When Ga5As3Sb2(100) surface [#5] (9.4 Å film) is calculated with DFT (PBE), the computed smallest direct gap is 0.861 eV. Measurements on GaAs0.6Sb0.4 (alloy, F-43m) find a band gap of 0.95 eV (298 K, E0 transition; flash-evaporated films and bulk samples, optical measurement).
When a sheet of Cu2Bi2Al2S3Cl8 [P63/m] (1 layer) is calculated with hybrid DFT (HSE06), the computed smallest direct gap is 2.332 eV.
We ran rVV10 on a sheet of PbSiCTe [R3m] (2 layers) and found that its computed smallest direct gap is 0.379 eV.
When the (11-20) surface of wurtzite InN [P63mc] (9.0 Å film) is calculated with hybrid DFT (HSE06), the computed smallest direct gap is 1.173 eV. As measured, bulk InN (P63mc) has a band gap of 0.7 eV (300 K, direct).
When PbMgSSe [#160] is calculated with HSE06@PBE, the computed smallest direct gap is 1.643 eV.
When hexagonal Na3Bi(0001) surface [#194] (14.4 Å film) is calculated with DFT (LDA) (remark: doubtful: the gap is so narrow that the bands may be crossed or inverted), the computed smallest direct gap is 0.132 eV. Experiment gives Na3Bi (6-layer polytype, P63/mmc) a band gap of 0.07 eV (film, 3 layers, 4.5 K, scanning tunnelling spectroscopy).
When the (100) surface of Ga2Al3As5 [I-4m2] (6.1 Å film) is calculated with PBE+D3(BJ), the computed smallest direct gap is 0.662 eV.
We ran TPSS on Cd3S2Se(010) surface [#44] (18.8 Å film) and found that its computed smallest direct gap is 1.310 eV.
We ran revPBE on Si3GeSn2(100) surface [#44] (6.2 Å film, hydrogen-capped) and found that its computed smallest direct gap is 1.082 eV.
When SnSi2Ge3 [#119] is calculated with PBE0@PBE, the computed smallest direct gap is 1.376 eV.
When a free-standing 2D crystal of PbSnO2 [#119] (2 layers) is calculated with hybrid DFT (HSE06), the computed smallest direct gap is 2.072 eV.
We ran r2SCAN+D3(BJ) on a free-standing 2D crystal of InTeI [#14] (2 layers) and found that its computed smallest direct gap is 1.750 eV.